Crystal & Symmetry & Case & experiment & Functional & Result \\
\hline
Mg3In36CrN40 & Pm & NM calculation & - & r2SCAN meta-GGA & theoretical band gap 0.3 eV \\
PbSi2O6 & P-31m & - & - & PBE0 & theoretical least direct gap 3.79 eV; theoretical band gap with spin-orbit coupling 3.63 eV; density 6.91 g/cm³; energy above competing phases 98 meV/atom \\
monoclinic BiScO3 & - & - & BiScO3 (C2): volume = 13.73 Å³/atom (diffraction) & r²SCAN+rVV10 & volume 14 Å³ per atom \\
Y4Hf4N9 & Immm & - & - & r2SCAN meta-GGA & bulk modulus 186 GPa \\
RhBi3 & Im-3 & (100) face & - & r²SCAN+rVV10 & surface energy 0.9 J/m² \\
KRu2S2 & I4/mmm & - & - & r2SCAN meta-GGA & formation energy -0.7 eV per atom \\
Sc4ZrN4 & C2/m & H interstitial (H_i) & - & r2SCAN meta-GGA & binding energy of one added H atom 1.01 eV; volume that one added H atom takes up -0.2 Å³; change of the cell's net moment with one H atom added 0.00 μB \\
Cs16Ag7Bi8RhBr48 & I4/m & - & - & HSEsol & theoretical band gap with spin-orbit coupling 1.46 eV; density 5.06 g/cm³; energy above competing phases 14 meV/atom \\